Calculations on C5H5Cl3Ti [#11] (at p = 1 GPa) with HSE06+D3(BJ) yield an average volume per atom of 13 Å³ per atom. When C5H5Cl3Ti (P21/m) at ambient pressure is measured, the volume is 14.71 Å³/atom (296 K, diffraction).
Calculations on zirconium tin carbide MAX phase [#194] with r2SCAN+SOC yield an average volume per atom of 18 Å³ per atom.
Calculations on AlBAs2 [#160] with r2SCAN meta-GGA yield an average volume per atom of 18 Å³ per atom.
Calculations on Sc3AlO [Pm-3m] with DFT-LDA yield an average volume per atom of 16 Å³ per atom.
With WC, we obtain for SnNi3 [#225] an average volume per atom of 13 Å³ per atom. In experiments on it, the volume is 13.37 Å³/atom (diffraction).
Calculations on RhCo2Nb3 [#8] (at p = 12 GPa) with DFT (PBEsol) yield an average volume per atom of 14 Å³ per atom.
Calculations on GaInPAs [#8] (+1% strain applied along the [001] axis) with MACE-MPA-0 (machine-learned potential) yield an average volume per atom of 25 Å³ per atom.
With DFT (PBEsol), we obtain for anticotunnite lithia (biaxially strained by -3% in the (100) plane) an average volume per atom of 7 Å³ per atom. Experimentally, unstrained Li2O (Fm-3m) has a volume of 8.19 Å³/atom (diffraction).